[r2SCAN+rVV10] C6H8Cu2Mo3N6O10 (space group P-1): electron density-of-states effective mass = 16 mₑ, electron effective density of states (Nc) at room temperature = 1.6e+21 per cm³, energy separation between the two lowest conduction bands = 0.05 eV, density-of-states mass md* for holes = 18 mₑ, effective density of states for holes at room temperature = 1.9e+21 per cm³, splitting of the top two valence bands = 0.00 eV
[r2SCAN+U+rVV10] rokühnite (FeCl2·2H2O): Pugh's ratio B/G = 2.77, P-wave velocity VP = 4.21 km s⁻¹, transverse speed of sound = 2.08 km s⁻¹, vm = 2.33 km s⁻¹, ΘD = 303 K, amorphous limit of the lattice thermal conductivity = 0.88 W m-1 K-1
[r2SCAN] calcium dicarbide (space group Immm, orthorhombic): mean net atomic charge of Ca from Bader analysis = 1.57 e, mean net atomic charge of C from Bader analysis = -0.79 e
[r2SCAN+rVV10] Cu3MnTe4 (space group P-43m): elastic shear modulus = 15.1 GPa, Young's modulus E = 40.2 GPa, Poisson ratio = 0.33, density ρ = 6.59 g cm⁻³, bulk modulus of elasticity = 39.9 GPa, A^U = 0.38
[r2SCAN] V2Ru3Ir (space group P2/m): mean atomic volume = 13.5 Å³ per atom
[r2SCAN+U] Ho2CuB8O16 (space group Pbam, orthorhombic): B–O nearest-neighbor distance = 1.34 Å, Cu–O nearest-neighbor distance = 1.97 Å, Ho–O nearest-neighbor distance = 2.27 Å
[r2SCAN] Nb2Al (space group P42/mnm): mean atomic volume = 17.1 Å³ per atom
[HSE06] C6H14ClGdN10O7 (space group P-1): calculated Eg^dir = 5.46 eV
[r2SCAN] 6H-perovskite Ba3YbRu2O9: barium 5p occupation number per atom = 5.9, band center ε_5p − EF of occupied Ba states = -12.26 eV, ytterbium 5d occupation number per atom = 1.3, band center ε_5d − EF of occupied Yb states = -3.92 eV, ytterbium 4f occupation number per atom = 13.1, band center ε_4f − EF of occupied Yb states = -1.89 eV
[r2SCAN] Ba2Pd4AgIn3 (space group P-4m2, tetragonal): reflectivity (450 nm) = 42 %, reflectivity (550 nm) = 57 %, reflectivity (633 nm) = 65 %, reflectivity (650 nm) = 64 %
[HSE06] SrCoIrGe2 (space group I-4m2, tetragonal): size of the largest magnetic moment inside any cobalt atomic sphere = 1.60 μ_B
[r2SCAN+rVV10] rubidium hexabromoantimonate(IV) (space group Fm-3m, cubic): DOS at the Fermi level = 0.34 per eV per atom
[r2SCAN] CoAg3Zn4 (space group P4/mmm, tetragonal): elastic shear modulus = 38.4 GPa, Young's modulus E = 103 GPa, Poisson ratio = 0.35, density ρ = 9.12 g cm⁻³, bulk modulus of elasticity = 111 GPa, A^U = 3.2
[r2SCAN+rVV10] La3AlO (space group Pm-3m, cubic): Vzz(La) = -11.6 ×10²¹ V/m², asymmetry parameter η of the La EFG tensor = 0.00, magnitude of e²qQ/h at the La site = 58.0 MHz, position of the highest-frequency peak in the lanthanum NQR spectrum = 12.4 MHz, Vzz(Al) = 0.00 ×10²¹ V/m², Vzz(O) = 0.00 ×10²¹ V/m²
[r2SCAN] Ca6NiAg2 (space group P21/c, monoclinic): enthalpy of formation = -0.14 eV per atom
[r2SCAN] Pd6Ag5Bi (space group Cmmm): abs. cross section per particle volume (small sphere in water, 400–700 nm) = 21 μm²/μm³, abs. cross section per particle volume (small sphere in water, 700–1350 nm) = 4.9 μm²/μm³
[r2SCAN] EuAu5Ga (space group I-4m2, tetragonal): magnitude of e²qQ/h at the Ga site = 15.8 MHz, position of the highest-frequency peak in the gallium NQR spectrum = 7.92 MHz
[r2SCAN] Li3EuMnN3 (space group R-3, rhombohedral): Vzz(Li) = 0.106 ×10²¹ V/m², asymmetry parameter η of the Li EFG tensor = 0.84, magnitude of e²qQ/h at the Li site = 0.103 MHz, position of the highest-frequency peak in the lithium NQR spectrum = 0.057 MHz, Vzz(Eu) = -9.15 ×10²¹ V/m², asymmetry parameter η of the Eu EFG tensor = 0.00
[HSE06] YCuOS (space group Pmmn, orthorhombic): calculated electronic band gap = 2.52 eV
[r2SCAN] Sc11Pt4Ga9 (space group Cmmm, orthorhombic): ρλ along the worst axis = 45.6 ×10⁻¹⁶ Ω m²
[r2SCAN+rVV10] RbPb3Br7 (space group C2/m, monoclinic): calculated Eg^dir = 3.01 eV, calculated electronic band gap Eg with SOC included = 2.41 eV
[r2SCAN+rVV10] La2NTe (space group Cccm, orthorhombic): conduction-band effective mass along a = 0.47 mₑ, electron effective mass along [001] = 0.82 mₑ, electron effective mass along b = 1.5 mₑ
[r2SCAN+rVV10] rhombohedral boron nitride: Vzz(B) = 2.93 ×10²¹ V/m², asymmetry parameter η of the B EFG tensor = 0.00, magnitude of e²qQ/h at the B site = 2.87 MHz, position of the highest-frequency peak in the boron NQR spectrum = 1.44 MHz, Vzz(N) = -0.22 ×10²¹ V/m², asymmetry parameter η of the N EFG tensor = 0.00 [experimental value: BN (P63/mmc): quadrupole coupling 2.922 MHz (for B, for ¹¹B, at room temperature, by nuclear quadrupole resonance, on a flake about 30 nm thick)]
[r2SCAN+rVV10] PbAl(OH)2F3 (space group P-1): hole effective mass at 10° from the a* axis = 1.4 mₑ, effective mass of holes at 16° to the b-axis = 6.7 mₑ, hole mass 14° off the ab-plane normal = 13 mₑ
[r2SCAN] YRhGe (space group P-62m, hexagonal): Y 4d projected DOS at the Fermi level (states/eV per Y atom) = 0.26, Rh 4d projected DOS at the Fermi level (states/eV per Rh atom) = 0.36, Ge 4s projected DOS at the Fermi level (states/eV per Ge atom) = 0.016, Ge 4p projected DOS at the Fermi level (states/eV per Ge atom) = 0.23
[r2SCAN] La3Pd4As4 (space group Immm): elastic constant C11 = 148 GPa, elastic constant C12 = 53.9 GPa, elastic constant C13 = 69.9 GPa, elastic constant C22 = 173 GPa, elastic constant C23 = 89.1 GPa, elastic constant C33 = 175 GPa
[r2SCAN] La2Pt4In3Si (space group P-4m2, tetragonal): total DOS at the Fermi energy calculated with SOC = 0.57 per eV per atom
[r2SCAN shifted to the HSE06 gap] K2UO2F4 (space group C2/m): direct absorption edge (α = 1 μm⁻¹) = 5.96 eV, calculated absorption onset relative to the band gap = 0.89 eV, direct absorption edge (α = 10 μm⁻¹) = 6.43 eV, direct absorption coefficient at 589 nm = 0.00 per μm, ideal solar cell efficiency for a 0.5 μm thick absorber with direct absorption only = 0.0 %
[r2SCAN shifted to the HSE06 gap with spin–orbit coupling] Bi3InSe6 (space group R3m, rhombohedral): calculated absorption onset relative to the band gap = 0.13 eV, direct absorption edge (α = 10 μm⁻¹) = 1.47 eV, direct absorption coefficient at 589 nm = 45 per μm, ideal solar cell efficiency for a 0.5 μm thick absorber with direct absorption only = 7.6 %
[r2SCAN] MgCu14Ga (space group Amm2, orthorhombic): mean atomic volume = 12.0 Å³ per atom
[r2SCAN] U2Ir3Si5 (space group Ibam): ρλ along the worst axis = 61.3 ×10⁻¹⁶ Ω m²
[r2SCAN] Ba8RhAgAu2 (space group P2/m, monoclinic): Ba 5d projected DOS at the Fermi level (states/eV per Ba atom) = 0.61, Rh 4d projected DOS at the Fermi level (states/eV per Rh atom) = 0.11, Ag 4d projected DOS at the Fermi level (states/eV per Ag atom) = 0.012, Au 5d projected DOS at the Fermi level (states/eV per Au atom) = 0.019